First-principles data

- Fe-Pd-Ni compound FePd₄Ni₄ (space group C2/m): r2SCAN meta-GGA volume per atom 12.8 Å3/atom
- C2H6Cl5TaTe (space group Cmc21), at 2 GPa: r2SCAN+D3(BJ) volume per atom 15.6 Å3/atom; vs observed: C2H6Cl5TaTe (Cmc21) at ambient pressure: volume 17.25 Å³/atom (100 K, diffraction)